Formula, Symmetry, Case, Theory, Remark, Result, experiment
Ti2N, R-3m, at 8 GPa, PBEsol+DMFT, -, largest persistent d-electron local moment in the paramagnet 0.140 μB; max. d-shell μ_inst 1.553 μB; quasiparticle mass enhancement 1.200, -
AgLi5H4At2, "C222, No. 21", -, optB88-vdW, doubtful, average electron effective mass 0.66 m₀, -
CaMg2Al2, I4/mmm, -, DFT-PBEsol, -, lowest Γ-point phonon frequency excluding acoustic modes (imaginary reported as negative) 129.7 cm⁻¹, -
MgAgKS2, "P2/c, No. 13", -, mTASK, -, calculated VBM–CBM gap 4.27 eV, -
Ta3Mo5, P4/mmm, -, HSE12s+SOC, -, density of electronic states g(E) within roughly 0.2 eV on either side of the Fermi level 0.434 states/eV per atom, -
Cd4MgSe5, R-3m, -, hybrid DFT (HSE06), -, calculated direct band gap 0.976 eV, -
Rh3CoAs4, "Pm, No. 6", -, DFT (r2SCAN), -, mean separation ⟨d⟩ between rhodium and its 10 closest neighbors 2.683 Å; mean separation ⟨d⟩ between cobalt and its 10 closest neighbors 2.632 Å, -
A15 IrNb3, -, -, rMS-RPBEl, -, calculated VBM–CBM gap 0.00 eV, "band gap 0 eV (a metal, no gap)"
Cu3Rb2KP2, "R-3m, No. 166", -, N12, -, atomic volume 24.5 A^3/atom, -
3R-MoS2, R3m, at 4 GPa, HSE06+D3(BJ), -, calculated VBM–CBM gap 0.98 eV, -
Na6H4IBr, C2/m, -, DFT (r2SCAN), -, atomic volume 20.0 A^3/atom, -
Mo4TaTi, "Cmmm, No. 65", -, PET-MAD-S 1.6 (machine-learned potential), -, ΔE_f -0.18 eV/atom, -
ScAg3As2O8, C2/m, at 8 GPa, DFT-PBEsol, without LO-TO splitting, ω_max(Γ) 850 cm⁻¹, -
CuAgInPd, "P4mm, No. 99", -, r²SCAN+D3(BJ)-ATM+SOC, -, density of electronic states g(E) within roughly 0.2 eV on either side of the Fermi level 0.306 states/eV per atom; average electron speed at the Fermi level 9.092 10⁵ m/s, -
InSn3O, "Pm-3m, No. 221", -2% biaxial strain in the (001) plane, DFT-PBEsol, -, density of electronic states g(E) within roughly 0.2 eV on either side of the Fermi level 0.412 states/eV per atom; average in-plane stress (σ_xx + σ_yy)/2 (tensile > 0) -2.625 GPa, -
Zn3MgHg2S6, "Cm, No. 8", +4.5% shear strain between [001] and [010], B3LYP, -, calculated VBM–CBM gap 2.09 eV, -
InLaS2, "R-3m, No. 166", -, vdW-DF, -, calculated direct band gap 0.257 eV, -
ordered Mg0.25Cd0.75S0.5Te0.5, "Fmm2, No. 42", -, DFT (r2SCAN), -, "mean electronic dielectric constant ε_∞ 5.955; n_avg (long-wavelength limit, mean over directions) 2.440", -
ZrSn3SSe7, P3m1, -, optB88-vdW, -, calculated VBM–CBM gap 0.43 eV, -
CaAl2O4 (monocalcium aluminate), "P2_1/m, No. 11", -1.2% uniaxial strain along [100], rigid-ion Morse (force field), -, atomic volume 10.2 A^3/atom, unstrained CaAl2O4 (P21/c): volume 12.76 Å³/atom (diffraction)
Ni2ScSi, "P6_3/mmc, No. 194", -, AM05, -, ΔE_f -0.78 eV/atom, -
ordered Mg0.4Zn0.6S0.6Se0.4, "R3m, No. 160", on the lattice of Cd2Zn3S3Se2, hybrid DFT (HSE06), -, calculated VBM–CBM gap 2.55 eV, -
CdGe2ZnO4, Pm, -, hybrid DFT (HSE06), -, atomic volume 15.0 A^3/atom, -
TiSb2Rh9, "P-3m1, No. 164", on the lattice of TiV2Rh9, DFT-PBEsol, -, density of electronic states g(E) within roughly 0.4 eV on either side of the Fermi level 0.658 states/eV per atom, -
BaSrMgP2, Cmc21, -, hybrid DFT (HSE06), -, calculated density 3.628 g/cc; average nearest-neighbor distance 2.815 Å; a-axis length 4.417 Å; lattice parameter b 17.09 Å; lattice parameter c 7.546 Å; Mg-site bond length averaged over the 4 nearest neighbours 2.668 Å, -
NiW2Ta3, "P4/mmm, No. 123", -, hybrid DFT (HSE06), -, calculated VBM–CBM gap 0.00 eV, -
MnPdLaGe2, "I-4m2, No. 119", -, DFT-PBEsol, without LO-TO splitting, ω_max(Γ) 233 cm⁻¹, -
Pd5AgS, P4/mmm, -, DFT-PBEsol, -, ΔE_f -0.16 eV/atom, -
GaZn2LiS4, "I-42m, No. 121", at 10 GPa, r²SCAN0, -, calculated VBM–CBM gap 5.10 eV, -
BiHgAgF6, "P3, No. 143", -, DFT (r2SCAN), -, bulk elastic modulus 98 GPa, -
Ta2Se3, "P2_1/m, No. 11", +1.2% biaxial strain in the (100) plane, DFT (r2SCAN), -, a-axis length 6.590 Å; lattice parameter b 3.466 Å; lattice parameter c 9.381 Å; calculated density 9.610 g/cc; average nearest-neighbor distance 2.577 Å; shortest bond length from Ta to its first coordination sphere 2.514 Å, "Ta2Se3 (P21/m): a = 6.495, b = 3.408, c = 9.206 Å (cell quoted from ICSD 42982, on the paper's own axes); unstrained Ta2Se3 (Mo2S3 type, P21/m): density 10.04 g/cm³ (X-ray density, X-ray diffraction)"
SrTiO3 (strontium titanate), "R-3, No. 148", -, DFT-PBEsol, -, "mean electronic dielectric constant ε_∞ 4.681; n_avg (long-wavelength limit, mean over directions) 2.163; birefringence (n_e − n_o) -0.214", "SrTiO3 (Pm-3m): refractive index 2.4028 (at 600 nm); SrTiO3 (perovskite, Pm-3m): electronic permittivity 5.2; SrTiO3 (phase not stated): size of the birefringence 0.001 (single crystal, 99% 18O-substituted, ferroelectric, approximate low-temperature maximum, zero field, rotating analyzer)"